DFT results

Calculations on La₄Os₆O₁₉ (I23, #197) with r2SCAN yield a magnetic moment per atom of 0.07 μB per atom.

Calculations on the (10-13) surface of Ba₄Nb₂O₉ (P6₃/m, #176) with r2SCAN yield a specific surface energy of 0.82 J m-2.

With HSEsol, we obtain for Ag₈Mg₁₅HgGa₈Te₃₂ (I-4, #82) a magnetic moment per atom of 0.00 μB per atom.

With r2SCAN, we obtain for the (111) surface of face-centered cubic La a specific surface energy of 0.73 J m-2.

With RPA, on RPBE's structures, we obtain for the (001) surface of Sr2Pt4SiAs2 (I-4m2) (sites: 1) a hydrogen adsorption energy in the random phase approximation of 0.00 eV, a CO adsorption energy E_ads calculated within the random-phase approximation (RPA) of -0.55 eV and a RPA adsorption energy of H relative to that of CO of 0.55 eV.

With an optimally tuned hybrid, we obtain for C₂H₂N₆ (P2₁/c, #14) a calculated band gap of 6.51 eV.

With r2SCAN+rVV10, we obtain for Ba₂YInTe₅ (Cmc2₁, #36) a mean atomic volume of 36.2 A^3/atom. When it is measured, the volume is 35.49 Å³/atom (153 K, diffraction).

With r2SCAN, we obtain for GdCdPb2 (P4/mmm) a modulus of elasticity in shear of 22 GPa and a Young's modulus E of 60 GPa.

Calculations on CuMo₂O₇ (P2/c, #13) with HSE06 yield a calculated Eg (direct) of 3.59 eV.

With r2SCAN+rVV10, we obtain for ScTe (P63/mmc) an E_form of -1.35 eV per atom.

Calculations on Pr4Mg3Rh2 (P2/m) with r2SCAN yield an adsorption energy E_ads of H at the r2SCAN level of -0.75 eV.

With r2SCAN+rVV10, we obtain for Sr₃In₂P₄ (Pnnm, #58) an E_form of -1.03 eV per atom.